Calculated properties

1. BiS2Sb3Te4 [Pm], nanosheet, 2 layers: DFT-LDA (remark: doubtful) conduction band minimum below the vacuum level 4.52 eV
2. (110)-oriented GaSc3Zn2 surface [P4/mmm], 4.7 Å film: HSE density of states N(E) averaged over approximately EF ± 0.2 eV 0.789 states/eV per atom
3. Bi2O10Se3 [C2/c], Mn(Se) defect (3-fold site), 1 in 6: GGA-PBEsol total magnetization of the cell 3 μ_B, largest local spin magnetic moment μ_spin 2.325 μ_B
4. Ni2PdTi [P4/mmm]: r²SCAN (remark: doubtful: the average over energy may be far from the value at the Fermi level itself, and can even change the other way) density of states N(E) averaged over approximately EF ± 0.4 eV 0.747 states/eV per atom
5. In6AsSb5 [Amm2], (010) surface, 8.9 Å film: r²SCAN (remark: doubtful: it includes the strain energy of another functional's geometry) specific surface energy 0.39 J m⁻²
6. wolframite-type InO4V, Zn(V) defect, 1 in 4: HSE computed maximum gap around the Fermi energy 0.983 eV, computed HOMO-LUMO energy gap ΔEHL 0.768 eV, total magnetization of the cell 3 μ_B, largest local spin magnetic moment μ_spin 0.862 μ_B
7. CuPdSn [P4/nmm]: GGA-PBEsol (remark: doubtful: two programs disagree under PBEsol) n(193 nm) 1.095
8. BaGaMg [P4/nmm]: r²SCAN unit cell dimension a 4.773 Å, lattice parameter c 8.044 Å
9. CsI6Rb2Y [R3], Se(I) defect (site 1 of 2), 1 in 18: GGA-PBEsol total magnetization of the cell 1 μ_B, largest local spin magnetic moment μ_spin 0.464 μ_B
10. CaPb2SnTeS3 [Pm]: GGA-PBEsol (remark: doubtful: the gap is so narrow that the bands may be inverted) average electron effective mass 0.24 m0
11. Ba2P [Cmce], Cs(Ba) defect, 1 in 16: HSE12 density of states N(E) averaged over approximately EF ± 0.4 eV 0.374 states/eV per atom
12. Ag4Ca5Ga2La [Cmmm], close pair: HSE density of states N(E) averaged over approximately EF ± 0.4 eV 0.559 states/eV per atom
13. Co3Fe2, film, in (0001) orientation,, about 10 Å thick ({111} on the underlying cubic axes): BEEF-vdW (remark: not the ground state) workfunction 5.31 eV
14. Ag5MgSc4 [P4/mmm], Zr(Sc) defect (site 2 of 2), 1 in 16: GGA-PBEsol ΔE_sub 0.71 eV
15. Ir2NiO6 [P42/mnm]: r²SCAN density of states N(E) averaged over approximately EF ± 0.4 eV 0.502 states/eV per atom, near-EF spin polarization 23.56 %, largest local spin magnetic moment μ_spin 1.354 μ_B
16. (001)-oriented O2RbSb surface [C2/c], 9.3 Å film: GGA-PBEsol conduction band minimum below the vacuum level 2.26 eV
17. CrIrTi2 [P4/mmm], Ag(Ir) defect, 1 in 8: r2SCAN+rVV10 near-EF spin polarization -57.62 %, largest local spin magnetic moment μ_spin 1.775 μ_B
18. vacancy-ordered double perovskite Cl6Rb2Sn: HSE06@PBE computed maximum gap around the Fermi energy 3.851 eV, computed HOMO-LUMO energy gap ΔEHL 3.851 eV [experiment: optical gap = 4.42 eV (powder, diffuse reflectance)]
19. HfSTe [Pm]: r2SCAN+D3(BJ) density of states N(E) averaged over approximately EF ± 0.4 eV 0.120 states/eV per atom
20. C6Ta4TiW [P3m1]: r²SCAN unit cell dimension a 3.130 Å, lattice parameter c 15.32 Å
21. Pd2Te2SeS [P3m1]: HSE06+D3(BJ) (remark: doubtful: it includes the strain energy of another functional's geometry) enthalpy of formation -0.37 eV atom⁻¹
22. Mn3Al9Si [P63/mmc]: MS0 enthalpy of formation -0.24 eV atom⁻¹
23. Al3CoMo2Ti6 [Cmmm]: PET-OMat-S (machine-learned potential) enthalpy of formation -0.34 eV atom⁻¹
24. rock salt CdO, F(O) defect, 1 in 16: r²SCAN ΔE_sub -1.14 eV
25. Ge2Mg6Sr [P4/mmm], Si(Ge) defect, 1 in 8: PBEsol+D3(BJ) density of states N(E) averaged over approximately EF ± 0.4 eV 0.356 states/eV per atom
26. As4SiSnZn2 [I-42m], neutral Si(i) defect, 32-atom cell: CAM-B3LYP (remark: doubtful: the cell, or its vacuum, may be too small for this result) computed HOMO-LUMO energy gap ΔEHL 0.000 eV
27. SrCo2P4 [I4/mmm]: r²SCAN density of states N(E) averaged over approximately EF ± 0.4 eV 0.518 states/eV per atom
28. (100)-oriented HfNiRuSi2 surface [I-4m2], 7.6 Å film: r2SCAN+rVV10 density of states N(E) averaged over approximately EF ± 0.2 eV 0.624 states/eV per atom
29. H4NiRb2, film, in (100) orientation,, about 9 Å thick (on the ordered crystal's own axes): GGA-PBEsol computed minimum direct energy gap 1.365 eV
30. Al3Co2 [R-3m]: EAM (force field) (remark: doubtful: it relaxed to a cell whose proportions differ from the given one's by over 8%) lowest zone-center optical phonon frequency (negative if imaginary) 70.94 cm-1
31. Ag2B2SSe3 [C2], (100) surface, 13.5 Å film: r²SCAN VBM depth below vacuum 5.89 eV
32. (100)-oriented CuIr2Nb surface [I4/mmm], 3.9 Å film: GGA-PBEsol density of states N(E) averaged over approximately EF ± 0.2 eV 1.038 states/eV per atom